Compound; Symmetry; System; Theory; V/N [Å³/atom]; experiment
CuLaS2; R-3m, No. 166; -; SevenNet-l3i5 (machine-learned potential); 29.6; CuLaS2 (P21/c): volume 20.70 Å³/atom (diffraction)
As2Ca2Zn; I4/mmm, No. 139; -; DFT-r2SCAN; 28.2; -
rhombohedral barium titanium oxide; -; pressure: 7.5 GPa; PET-OMAD-S (machine-learned potential); 12.1; BaTiO3 (R3m) at ambient pressure: volume 12.84 Å³/atom (diffraction)
quartz (silicon dioxide); P3_121, No. 152; +1.2% uniaxial strain parallel to [0001]; PBEsol+D3; 11.7; unstrained SiO2 (P3221): volume 12.56 Å³/atom (298 K, diffraction)
alpha-lithium metaaluminate; -; +0.8% isotropic strain within the (11-20) plane; DFT-PBE; 8.4; unstrained LiAlO2 (P41212): volume 10.52 Å³/atom (diffraction)
AlBeNi2; Fm-3m, No. 225; -; DFT-PBEsol; 10.3; -
wurtzite silicon carbide; -; +1.5% isotropic strain within the (10-10) plane; Tersoff (force field); 10.6; unstrained SiC (P63mc): volume 10.34 Å³/atom (diffraction)
zinc-blende indium(III) phosphide; -; -2% uniaxial strain parallel to [111]; DFT (LDA); 24.8; unstrained InP (F-43m): volume 25.27 Å³/atom (diffraction)
rubidium hexachloroplumbate; Fm-3m, No. 225; -; DFT (LDA); 26.8; volume 29.43 Å³/atom (diffraction)
diamond-cubic germanium; -; -; GFN1-xTB (tight binding); 24.4; volume 22.63 Å³/atom (diffraction)
zinc-blende beryllium selenide; F-43m, No. 216; -2.25% isotropic strain within the (001) plane; DFT-PBEsol; 16.4; -
L12 Pt3Sn; -; -; DFT-r2SCAN; 16.3; volume 16.00 Å³/atom (diffraction)